HSE06 gives TeSeO (P21/m) a calculated smallest direct gap of 2.08 eV, a calculated SOC-corrected band gap of 1.85 eV and a calculated smallest direct gap including spin–orbit coupling (SOC) of 1.98 eV.
r2SCAN gives tetragonal SrY2Ge2 (P4/mbm) an absorption cross section per unit volume of a small sphere in water from 400 to 700 nm of 14 μm²/μm³ and an absorption cross section per unit volume of a small sphere in water from 700 to 1350 nm of 4.8 μm²/μm³.
r2SCAN predicts that tetragonal Y5PdAu4 (P4/mmm) has a modulus of rigidity of 33.2 GPa, an elastic modulus of 89.2 GPa, a Poisson's ratio σ of 0.34, a crystal density of 9.78 g/cm^3, a hydrostatic bulk modulus of 95.3 GPa and an A_U of 0.01.
r2SCAN predicts that orthorhombic MgPd6In5 (Cmmm) has a reflectance (λ = 450 nm) of 36 %, a reflectance (λ = 550 nm) of 38 %, a reflectance (λ = 633 nm) of 69 % and a reflectance (λ = 650 nm) of 76 %.
HSE06 predicts that trigonal Au2SnTe3 (P-3m1) has a calculated SOC-corrected band gap of 0.00 eV.
r2SCAN+rVV10 predicts that Pm2Cl3 (C2/m) (remark: 4f levels left out) has a distance to the convex hull of 0.0 meV atom⁻¹ and a crystal density of 4.74 g/cm^3.
r2SCAN predicts that tetragonal Mg2IrPd (P4/mmm) has an electronic density of states at the Fermi level N(E_F) of 0.29 per eV per atom.
r2SCAN predicts that rhombohedral ZrTi2Ni9 (R-3m) has a formation energy from the elements of -0.44 eV per atom.
r2SCAN+rVV10 predicts that monoclinic ordered SnSe0.5S1.5 (Cm) has a conduction-band mass along the layers of 0.39 mₑ, an electron density-of-states effective mass of 1.5 mₑ, a CB effective density of states at 300 K of 4.5e+19 cm⁻³, a ΔE to next CB of 0.14 eV, a hole effective mass of 0.77 mₑ and a m_h* (∥ layers) of 0.55 mₑ.
r2SCAN shifted to the HSE06 gap predicts that orthorhombic Fr2ZnGe (Cmcm) has a refractive index n_a at 589 nm of 3.17, a b-axis refractive index at 589 nm of 3.98 and a RI at 589 nm (along c) of 3.88.
r2SCAN gives trigonal Ba3SnGe2O8 (P-3m1) an electric field gradient (EFG) V_zz at tin nuclei of -0.81 ×10²¹ V/m², an asymmetry parameter of the electric field gradient at Sn of 0.00, an electric field gradient (EFG) V_zz at germanium nuclei of -5.62 ×10²¹ V/m², an asymmetry parameter of the electric field gradient at Ge of 0.00, a magnitude of the Ge quadrupole coupling constant of 26.7 MHz and a maximum germanium nuclear quadrupole resonance (NQR) frequency of 4.44 MHz.
r2SCAN gives hexagonal Ta2Cu3Ge (P63/mmc) a reflectance (λ = 450 nm) of 47 %, a reflectance (λ = 550 nm) of 50 %, a reflectance (λ = 633 nm) of 56 % and a reflectance (λ = 650 nm) of 57 %.
r2SCAN+U+rVV10 predicts that trigonal (NH4)2CrF6 (P-3m1) has a magnetic moment on the chromium atom of 1.63 μB.
r2SCAN gives rhombohedral Co4GaGe3 (R3) an electronic density of states at the Fermi level N(E_F) of 0.19 per eV per atom.
r2SCAN+U gives triclinic BaV(PO4)2 (P-1) a hole effective mass along a direction 12° from [1−10] of 2.3 mₑ, a hole effective mass along a direction 12° from [011] of 12 mₑ and a hole effective mass along a direction 23° from [11−1] of 17 mₑ.
r2SCAN predicts that La2Ge3 (P-1) has an avg. Bader vol. (La) of 23.6 Å³ and an avg. Bader vol. (Ge) of 26.3 Å³.
r2SCAN gives rhombohedral MnNi4Ga3 (R-3m) (remark: metallic, and in good metals electrons carry most of the heat) a bulk-to-shear modulus ratio of 3.21, a P-wave velocity V_P of 5.27 km/s, a v_t of 2.47 km/s, an average sound velocity of 2.78 km/s, a Debye characteristic temperature of 362 K and a κ_min of 1.1 W/m-K.
r2SCAN predicts that orthorhombic ZrCoNi (Imma) has an avg. Bader charge (Zr) of 1.41 e, an avg. Bader charge (Co) of -0.63 e and an avg. Bader charge (Ni) of -0.78 e.
r2SCAN shifted to the HSE06 gap gives tetragonal ordered In0.5Al0.5F2 (P4/mmm) a static refractive index n(0) of 1.77, a high-frequency dielectric constant ε_∞ of 3.12, a refractive index at a wavelength of 589 nm of 1.83, a Δn (long-wavelength limit) of 0.117, a birefringence Δn at 589 nm of 0.154 and an Abbe's number of 16.
r2SCAN gives tetragonal SrAu2In2 (P4/nmm) an electric field gradient (EFG) V_zz at strontium nuclei of 1.12 ×10²¹ V/m², an asymmetry parameter of the electric field gradient at Sr of 0.00, a magnitude of the Sr quadrupole coupling constant of 8.29 MHz and a maximum strontium nuclear quadrupole resonance (NQR) frequency of 1.38 MHz.
r2SCAN predicts that Cu3Te2Se (Imm2) has a 4p orbital population per Se atom (occupied states) of 4.8 and a barycentre of the filled part of the Se 4p band referenced to the Fermi energy of -3.26 eV.
r2SCAN+rVV10 gives orthorhombic AgMgSnSe4 (Imma) an electric field gradient (EFG) V_zz at tin nuclei of -8.75 ×10²¹ V/m² and an asymmetry parameter of the electric field gradient at Sn of 0.49.
r2SCAN+U predicts that NiSc2B4O10 (P21/c) has a saturation magnetization of 0.17 T.
r2SCAN gives orthorhombic Cd2GeAs4 (Pnma) an elastic tensor component C11 of 71.0 GPa, an elastic tensor component C12 of 22.5 GPa, an elastic tensor component C13 of 38.0 GPa, an elastic tensor component C22 of 98.5 GPa, an elastic tensor component C23 of 37.9 GPa and an elastic tensor component C33 of 88.5 GPa.
r2SCAN predicts that monoclinic HfO2 (C2/m) has an energy separation between the two highest valence bands of 0.03 eV.
r2SCAN predicts that monoclinic AgZnSn (C2/m) has a real part of the dielectric function at 633 nm of -20 and an Im(ε) at 633 nm of 27.
r2SCAN predicts that tetragonal Ac3Ta2N5S2 (I4/mmm) has a distance between the nearest tantalum and nitrogen atoms of 1.96 Å, a distance between the nearest actinium and nitrogen atoms of 2.76 Å and a distance between the nearest tantalum and sulfur atoms of 2.80 Å.
r2SCAN+rVV10 gives monoclinic Y2SnTe4 (C2/m) an average volume per atom of 35.1 Å³/atom.
r2SCAN predicts that monoclinic Ba2Cu2US5 (C2/m) has a hole effective density of states (Nv) at 300 K of 9.7e+19 cm⁻³, a separation of the two highest valence bands in the VBM spin channel of 0.30 eV and an energy separation between the spin-up and spin-down valence-band maxima of 0.53 eV.
r2SCAN predicts that cubic TaMnFeAl (F-43m) has a B_0 of 150 GPa.
Experimentally, BaMnFeF7 (C2/c) has a volume of 13.60 Å³/atom (295 K, diffraction). r2SCAN+U gives monoclinic BaMnFeF7 (C2/c) an average volume per atom of 13.5 Å³/atom.
r2SCAN predicts that LaCoNiAs2 (P4/nmm) has an interband ε_2 at 0.5 eV of 56, an interband ε_2 at 0.75 eV of 37, an interband ε_2 at 1 eV of 23, an interband ε_2 at 1.25 eV of 18, an interband ε_2 at 1.5 eV of 16 and an interband ε_2 at 2 eV of 14.